Simulation summary

At the optB86b-vdW level, trigonal Li2TaN2F in P-3m1, #164 shows a volume of 9.9 Å³ per atom.
According to DFT (r2SCAN), KCuThS3 in Cmcm has a volume of 25.1 Å³ per atom.
As measured, Bi2Mo2O9 (P21/c) has a volume of 14.81 Å³/atom (diffraction). According to r2SCANh, orthorhombic Bi2Mo2O9 in Pbcn, #60 has a volume of 13.6 Å³ per atom.
According to DFT (r2SCAN), orthorhombic KBa12Ag5 in Immm, #71 has a volume of 49.2 Å³ per atom.
According to hybrid DFT (HSE06), tetragonal ordered Ba0.25Sr0.75TiO3 in I4mm, #107 has a volume of 12.1 Å³ per atom.
According to DFT (r2SCAN), tetragonal Ag6CdGa in P4/mmm, #123 has a volume of 17.4 Å³ per atom.
At the DFT (r2SCAN) level, Mn2Ga3 in P-3m1 shows a volume of 16.0 Å³ per atom.
At the DFT (r2SCAN) level, CaPd4Au8 in I4/mmm shows a volume of 18.2 Å³ per atom.
According to DFT (r2SCAN), orthorhombic Zr3FeN in Cmcm, #63 has a volume of 16.4 Å³ per atom.
Experimentally, Li3BS3 (Pnma) has a volume of 18.05 Å³/atom (293 K, diffraction). According to DFT (r2SCAN), orthorhombic Li3BS3 in Pnma, #62 has a volume of 18.1 Å³ per atom.
At the DFT (r2SCAN) level, monoclinic Sr3P14 in P21/c, #14 shows a volume of 23.8 Å³ per atom.
At the hybrid DFT (HSE06) level, Ga2SnTe in P-4m2 shows a volume of 30.2 Å³ per atom.
At the r2SCAN+rVV10 level, orthorhombic ordered Mg0.8Cd0.2Se in Cmc21, #36 shows a volume of 26.5 Å³ per atom.
At the r2SCAN+rVV10 level, orthorhombic ordered Mg0.75Zn0.25O in Pmn21, #31 shows a volume of 11.7 Å³ per atom.
According to DFT (r2SCAN), Sc2IrO6 in P42/mnm has a volume of 11.7 Å³ per atom.
According to DFT (r2SCAN), orthorhombic ScMg2Al in Pmmm, #47 has a volume of 20.4 Å³ per atom.
At the DFT (r2SCAN) level, monoclinic Co7Pt3 in C2/m, #12 shows a volume of 12.4 Å³ per atom.
According to hybrid DFT (HSE06), orthorhombic Zn2TaN3 in Cmc21, #36 has a volume of 12.7 Å³ per atom.
According to r2SCAN+U, orthorhombic CuCrTeO6 in Pnn2, #34 has a volume of 10.3 Å³ per atom.
At the DFT (r2SCAN) level, NaNb2O4 in Pbcm shows a volume of 12.9 Å³ per atom.
According to hybrid DFT (HSE06), orthorhombic NaGe2N3 in Cmc21, #36 has a volume of 12.2 Å³ per atom.
At the DFT (r2SCAN) level, Sr3Cu2Si3 in Amm2 shows a volume of 25.9 Å³ per atom.
According to r2SCAN+rVV10, rhombohedral Y2CuSe in R-3m, #166 has a volume of 23.5 Å³ per atom.
According to DFT (r2SCAN), hexagonal Zr5Sn3 in P63/mcm, #193 has a volume of 22.8 Å³ per atom.
At the DFT (r2SCAN) level, tetragonal Ti4WIr3 in I4/mmm, #139 shows a volume of 15.0 Å³ per atom.
According to DFT (r2SCAN), cubic AcBi in Fm-3m, #225 has a volume of 41.1 Å³ per atom.
According to optB88-vdW, monoclinic Ta2NbSe2S4 in Cm, #8 has a volume of 20.8 Å³ per atom.
According to DFT (r2SCAN), orthorhombic Gd3AlO6 in Cmc21, #36 has a volume of 13.6 Å³ per atom.
At the DFT (r2SCAN) level, rhombohedral Zn3Al2 in R-3m, #166 shows a volume of 15.1 Å³ per atom.
According to r2SCAN+U, monoclinic BaCo2(PO4)2·H2O in C2, #5 has a volume of 11.8 Å³ per atom.
At the r2SCAN+rVV10 level, orthorhombic La5RhIn2 in Pbam, #55 shows a volume of 31.6 Å³ per atom.
At the DFT (r2SCAN) level, tetragonal NaPd4Tl6 in I-42m, #121 shows a volume of 23.8 Å³ per atom.